Calculated properties

crystal, symmetry, case, experimental value, method, average volume per atom [A^3/atom]
CuPt-type InGaAs2, -, -, -, r2SCAN+D3(BJ), 25.3
SnSi3, P3m1, at 6 GPa, -, GGA-PBEsol, 21.5
GaAlInP3, Cm, -, -, PET-MAD-S 1.6 (machine-learned potential), 22.1
PdSe2O5, C2/c, ε_biax = -1% in the (010) plane, "unstrained PdSe2O5 (C2/c): volume 14.49 Å³/atom (193 K, diffraction)", DFT-LDA, 12.8
Pb5S4Se, C2/m, -, -, GGA-PBE, 27.7
HgNa2I4, I-4, ε_biax = +2% in the (001) plane, -, GGA-PBEsol, 41.6
rutile HfO2, -, -, HfO2 (P21/c): volume 11.53 Å³/atom (diffraction), GGA-PBE, 12.9
Zn3Hg3S5Se, P3m1, ε_biax = +1% in the (0001) plane, -, WC, 23.6